Simulation summary

Compound; Symmetry; Case; measured; Theory; Remark; Result
Pb2ZnS2Se; Cmc2_1, orthorhombic; (001) plane strained biaxially by -1.5%, remaining dimensions unchanged; -; GGA-PBEsol; -; "reciprocal of the direction-averaged inverse hole effective mass 0.885 mₑ; energy difference ΔE with respect to the unstrained lattice 4.190 meV atom⁻¹; avg. in-plane stress (+ = tension) -1.576 GPa"
Ti6Fe2Co3Ir; I4mm, tetragonal; (110) plane strained biaxially by -4.5%, remaining dimensions unchanged; -; MACE-MPA-0 (machine-learned potential); -; "energy difference ΔE with respect to the unstrained lattice 70.03 meV atom⁻¹; avg. in-plane stress (+ = tension) -20.42 GPa"
CoCu2Sn4; C2/m; -; -; PET-OMat-S (machine-learned potential); without LO-TO splitting; top zone-centre optical mode 243 cm⁻¹
AuPbSeF; P4/nmm, tetragonal; at the lattice parameters of AgPbSeF; -; HSE; -; electron effective mass m* 0.32 mₑ
Fr3RbCu4; Pmmm; -; -; HSE; -; lowest q = 0 optical phonon frequency ν_opt (minus sign if imaginary) 20.75 cm⁻¹
Ca2Ag7AuP4; Pm, monoclinic; biaxial ε_∥ = -1.2%, (001) plane; -; r²SCAN; -; theoretical E_gap 0.00 eV
ZnCd4S4Se; P1, triclinic; -1.5% strain along the [010] axis, no transverse cell relaxation; -; sX-LDA; -; theoretical lowest direct band-gap energy E_dir 1.768 eV
Cr2AlInSe6; Cm, monoclinic; alternating spin-up and spin-down (001) planes; -; sX-LDA; -; theoretical E_gap 0.98 eV
Hf3FeRh2; P4/mmm; -; -; AM05; -; "N(E) within ~0.2 eV of E_F 0.833 states/eV per atom; spin polarisation in the vicinity of the Fermi level 11.66 %; maximum site-projected spin moment 0.907 μB"
LaLuO3; P3m1; +1.6% biaxial strain in the (11-20) plane, other dimensions held; -; vdW-DF-C09; -; reciprocal of the direction-averaged inverse hole effective mass 1.099 mₑ
C2N2S; Pbca; -; -; DFT-LDA; -; electron effective mass m* 1.63 mₑ
barium iron niobate; P4/mmm, tetragonal; P4/mmm site ordering, fraction of unlike pairs = 67%; -; PET-OMat-S (machine-learned potential); -; energy relative to the Fm-3m ordering 18.30 meV atom⁻¹
ZnBr3; C2, monoclinic; -; -; RS-DDH; -; theoretical E_gap 4.27 eV
AgSn2InTe4; P2/m, monoclinic; (100) plane strained biaxially by +3%, remaining dimensions unchanged; -; r²SCAN; -; "N(E) within ~0.2 eV of E_F 0.401 states/eV per atom; energy difference ΔE with respect to the unstrained lattice 16.60 meV atom⁻¹; avg. in-plane stress (+ = tension) 2.847 GPa"
SiCP2; Pmn21; -; -; GGA-PBEsol; -; atomic volume 14.3 Å³/atom
ordered WSi1.5Ge0.5; Amm2, orthorhombic; -; -; BEEF-vdW; doubtful: it includes the strain energy of another functional's geometry; formation energy from the elements 0.08 eV per atom
C7H4BrNS; P2_1, monoclinic; pressure: 4.5 GPa; -; HSE06+D3; -; "theoretical lowest direct band-gap energy E_dir 2.956 eV; reciprocal of the direction-averaged inverse hole effective mass 1.817 mₑ"
germanium monosulfide; Imma, orthorhombic; pressure: 6 GPa; GeS (amorphous) at ambient pressure: density = 3.31 g/cm³; r2SCAN+D3(BJ); -; "cell parameter a 3.370 Å; b 3.898 Å; c-axis lattice parameter 13.50 Å; calculated density 3.921 g/cm^3; average nearest-neighbor distance 2.206 Å; minimum distance from Ge to its nearest neighbors 2.206 Å"
Ba2Sr2LiZn; Amm2, orthorhombic; -; -; PET-OMat-S (machine-learned potential); without LO-TO splitting; top zone-centre optical mode 275 cm⁻¹
La3In2Ga; P-3m1, trigonal; biaxial ε_∥ = -0.8%, (11-20) plane; -; r²SCAN; -; "N(E) within ~0.2 eV of E_F 0.454 states/eV per atom; energy difference ΔE with respect to the unstrained lattice 1.344 meV atom⁻¹; avg. in-plane stress (+ = tension) -0.909 GPa"
DyCuNiGe2; I-4m2, tetragonal; -4.5% strain along the [100] axis, no transverse cell relaxation; -; GGA-PBEsol; -; "N(E) within ~0.2 eV of E_F 1.803 states/eV per atom; spin polarisation in the vicinity of the Fermi level -75.41 %; maximum site-projected spin moment 4.668 μB; energy difference ΔE with respect to the unstrained lattice 19.47 meV atom⁻¹; applied uniaxial stress (σ > 0 for tension) -8.647 GPa"
AuNaS; Cmcm, orthorhombic; -; -; HSE; -; theoretical lowest direct band-gap energy E_dir 3.215 eV
MnC2N2S2; C2/m; spins 120° spiral; MnC2N2S2 (C2/m): ordered moment = 4.02 μB (for Mn, at 1.5 K, by neutron diffraction, on a powder); rev-vdW-DF2; -; "maximum site-projected spin moment 4.205 μB; energy relative to the ferromagnetically initialized state -86.78 meV per Mn atom"
FePb4; P4/mcc; -; -; PET-OMat-S (machine-learned potential); -; formation energy from the elements 0.18 eV per atom
SnPbGe4Si10; Amm2, orthorhombic; -; -; GGA-PBEsol; doubtful: the gap is so narrow that the bands may be inverted; reciprocal of the direction-averaged inverse hole effective mass 0.137 mₑ
In6GaAs7; R3; on the lattice of In6GaP7; -; r²SCAN; -; "elastic stiffness c33 150.6 GPa; elastic stiffness c44 26.70 GPa; VRH Poisson's ratio 0.352; polycrystalline longitudinal sound velocity 4.683 km/s; polycrystalline shear wave velocity 2.238 km/s; θ_D from the mean sound velocity 256.7 K"
Ba2Bi2O7; C2/m, monoclinic; -; -; SevenNet-0 (machine-learned potential); -; atomic volume 22.6 Å³/atom
Cs4RbAuO2Se; P4/mmm, tetragonal; -; -; DFT-LDA; doubtful: it includes the strain energy of another functional's geometry; formation energy from the elements -1.18 eV per atom
LaFeCuAl5; Imm2, orthorhombic; -; -; GGA-PBEsol; -; theoretical E_gap 0.00 eV
ordered Cd0.125Zn0.875O; P3m1, trigonal; -; -; GGA-PBEsol; -; atomic volume 12.3 Å³/atom
ordered Mg0.5Hg0.5S; P3m1, trigonal; -; -; GW (G₀W₀@HSE06); -; theoretical lowest direct band-gap energy E_dir 2.166 eV
Sr3SnTe4; Pmm2, orthorhombic; [001] axis strained uniaxially by -1%; -; HSE; -; "d_max from Sn to its first coordination shell 3.559 Å; mean transverse normal strain 0.246 %"